DFT results

compound & space group & system & method & remark & result & experiment \\
\hline
monoclinic GeNiPtSi & P2$_1$, #4 & +3% biaxial strain in the (100) plane & PBEsol & - & lattice parameter along the a axis 4.759 Å; lattice parameter b 4.681 Å; cell length c 5.170 Å; volumetric mass density 10.41 g/cm^3; mean nearest-neighbour distance 2.409 Å; distance from germanium to the closest atom in its first coordination shell 2.415 Å & - \\
monoclinic Al$_3$NiRu$_3$ & Cm, #8 & - & PBEsol & - & volumetric mass density 8.100 g/cm^3; mean nearest-neighbour distance 2.499 Å; lattice parameter along the a axis 10.19 Å; lattice parameter b 2.871 Å; cell length c 6.368 Å; ∠(a, c) of the conventional cell 103.0 degrees & - \\
AlCuTe$_2$ & - & sheet & optB88-vdW & doubtful & directional harmonic mean hole mass ⟨1/m$_h$*⟩⁻¹ 0.400 mₑ & - \\
tetragonal CNTi$_2$ & P4/mmm, #123 & at 6 GPa & PBEsol & - & volumetric change -2.003 % & - \\
Ti2CdPb & Pmmm & -1.5% biaxial strain in the (001) plane & PBE & without LO-TO splitting & top zone-centre optical mode 224 cm-1 & - \\
hexagonal La$_2$O$_2$S & P$\bar{3}$m1, #164 & - & LAK & - & theoretical smallest valence-to-conduction band gap at the same k-point 3.825 eV & - \\
WSeTe & P-6m2 & -1.5% biaxial strain in the (0001) plane & PBE+D3(BJ) & - & average electron effective mass 0.36 mₑ & - \\
monoclinic Se$_3$Zr & P2$_1$/m, #11 & +0.75% uniaxial strain along [100] & r2SCAN+D3(BJ) & - & lattice parameter along the a axis 5.466 Å; lattice parameter b 3.756 Å; cell length c 9.463 Å; volumetric mass density 5.658 g/cm^3; mean nearest-neighbour distance 2.539 Å; distance from selenium to the closest atom in its first coordination shell 2.346 Å & Se3Zr (P21/m): a = 5.411, b = 3.749, c = 9.44 Å (on the paper's own axes) \\
monoclinic As$_4$CsFe$_4$Rb & C2/m, #12 & no spin & PBEsol & - & near-Fermi-level density of states (DOS, window half-width ≈ 0.2 eV) 1.102 states/eV per atom; E − E$_{FM}$ (reference started ferromagnetic) 37.71 meV per Fe atom & - \\
Mg2InVO6 & Cc & - & PET-OMAD-S (machine-learned potential) & - & volume per atom 11.9 Å3/atom & - \\
Co2FeMg & Fm-3m & - & SevenNet-0 (machine-learned potential) & - & compression modulus 167 GPa & - \\
tetragonal HfO$_6$Sr$_2$Ti & P4/mmm, #123 & at 10 GPa & PBEsol & doubtful & directional harmonic mean hole mass ⟨1/m$_h$*⟩⁻¹ 1.186 mₑ & - \\
orthorhombic Ca$_3$Cr$_2$LaO$_8$ & Amm2, #38 & - & PBE+U & - & formation energy -3.00 eV atom⁻¹ & - \\
tetragonal BaCaZr₂O₆ & I4̄2m & - & PBEsol & - & formation energy -3.34 eV atom⁻¹ & - \\
trigonal Al$_2$As$_3$B & P3m1, #156 & - & PBEsol & - & compression modulus 82 GPa & - \\
cubic Na$_3$SbSe$_4$ & - & +2.4% biaxial strain in the (001) plane, other dimensions held & GW (G₀W₀@PBE) & - & theoretical smallest valence-to-conduction band gap at the same k-point 2.190 eV & - \\
cubic Ba$_2$MoO$_6$Zr & Fm$\bar{3}$m, #225 & -2.4% uniaxial strain along [111] & LDA & doubtful & largest local spin magnetic moment μ$_{spin}$ 0.001 μ_B & - \\
Ga6SbPS4 & C2/m & - & PET-MAD-S 1.6 (machine-learned potential) & - & compression modulus 55 GPa & - \\
rhombohedral MgPbS$_2$ & R3m, #160 & at 1.5 GPa & PBEsol & - & average electron effective mass 0.52 mₑ & - \\
orthorhombic CGe$_2$Si & Pmm2, #25 & -2% uniaxial strain along [010] & PET-MAD-S 1.6 (machine-learned potential) & doubtful: it relaxed to a cell whose proportions differ from the given one's by over 8% & elastic strain energy 2.831 meV atom⁻¹; axial stress under uniaxial loading (tensile positive) -2.973 GPa & - \\
tetragonal S$_3$W & P$\bar{4}$2$_1$m, #113 & - & SCAN & doubtful: it includes the strain energy of another functional's geometry & formation energy -0.23 eV atom⁻¹ & - \\
trigonal Al$_3$As$_2$Sb & P3m1, #156 & -4.5% biaxial strain in the (0001) plane & PBE & - & frequency of the lowest Γ-point optical mode (negative values denote imaginary frequencies) 49.14 cm-1 & - \\
tetragonal Cl$_4$CuI$_2$Sr$_2$ & I4/mmm, #139 & at 4.5 GPa & rVV10 & - & volume per atom 28.3 Å3/atom & - \\
defect chalcopyrite Ga$_2$MnS$_4$ & - & spins alternating (101) planes & PBEsol & - & magnetic moment 0.00 μB per atom & - \\
BiSbO4 & Cmmm & +1.6% uniaxial strain along [001] & PBE & without LO-TO splitting & top zone-centre optical mode 661 cm-1 & unstrained BiSbO4 (C2/c): highest zone-centre phonon 783 cm⁻¹ (powder, Raman) \\
GaSe & - & sheet, +1% uniaxial strain along a shortest lattice vector, other dimensions held & PET-MAD-S 1.6 (machine-learned potential) & without LO-TO splitting & top zone-centre optical mode 298 cm-1 & - \\
tetragonal PbSSeSn & P4/mmm, #123 & - & LDA & - & formation energy -0.51 eV atom⁻¹ & - \\
orthorhombic AgLuSe$_2$ & P2$_1$2$_1$2$_1$, #19 & - & PBEsol & - & directional harmonic mean hole mass ⟨1/m$_h$*⟩⁻¹ 0.496 mₑ & - \\
monoclinic Bi$_4$MgO$_{12}$Zn & Pm, #6 & -0.8% biaxial strain in the (001) plane & r2SCAN+D3(BJ) & - & theoretical band-gap energy 0.32 eV & - \\
monoclinic Ga$_3$InO$_6$ & Cm, #8 & +3% biaxial strain in the (001) plane & PBE & doubtful & directional harmonic mean hole mass ⟨1/m$_h$*⟩⁻¹ 1.615 mₑ & - \\
orthorhombic CoFe$_2$Ni & Cmcm, #63 & - & PBEsol & - & magnetic moment 1.90 μB per atom & - \\
Ta2VRu3Si3 & Amm2 & on the lattice of Zr2VRu3Si3 & SCAN & - & magnetic moment 0.25 μB per atom & - \\